Nb (Im-3m), (110) surface, 9.3 Å film by PBEsol => work function 4.24 eV [measured: work function 4.63 eV ((110) face)]
PdNiSi2 (Pmm2), (110) surface, 11.4 Å film by PBEsol (remark: doubtful) => work function 4.82 eV
MoReS$_{4}$ (#8), sheet, 1 layer by LDA => work function 4.75 eV
Si$_{5}$C (100) surface (#44), 7.1 Å film by PBE => work function 4.92 eV
D019 WCo3 (P63/mmc), (0001) surface, 4.0 Å film by PBE => work function 4.69 eV
Ta$_{3}$Se$_{5}$S, sheet by PBE (remark: doubtful) => work function 4.65 eV
IrRh (110) surface (#47), 6.7 Å film by PBE => work function 5.23 eV
Nb$_{5}$CN$_{4}$ (001) surface (#87), 8.8 Å film by PBE => work function 3.33 eV
Au (100) surface (#139), 8.5 Å film by RPBE => work function 4.75 eV [measured: Au (Fm-3m): work function 5.22 eV ((100) face)]
corundum-type Ti$_{2}$O$_{3}$ (0001) surface (#167), 9.3 Å film by PBEsol => work function 3.19 eV [measured: Ti2O3 (R-3c): work function 3.9 eV (single crystal, (10-12) face, UHV cleaved)]
CoNiB (010) surface (#46), 7.4 Å film by PBEsol => work function 4.43 eV
CoNiSi$_{2}$ (100) surface (#31), 4.7 Å film by PBE => work function 4.80 eV
CdI2-type FeBr$_{2}$, sheet, 3 layers by r2SCAN+rVV10 => work function 5.24 eV
In$_{2}$AsBi (#99), sheet, 3 layers by rev-vdW-DF2 (remark: doubtful) => work function 4.41 eV
SnGe (R-3m), (0001) surface, 14.1 Å film, hydrogen-capped by PBEsol => work function 4.45 eV
W$_{3}$Mo (010) surface (#65), 4.4 Å film by LDA => work function 4.79 eV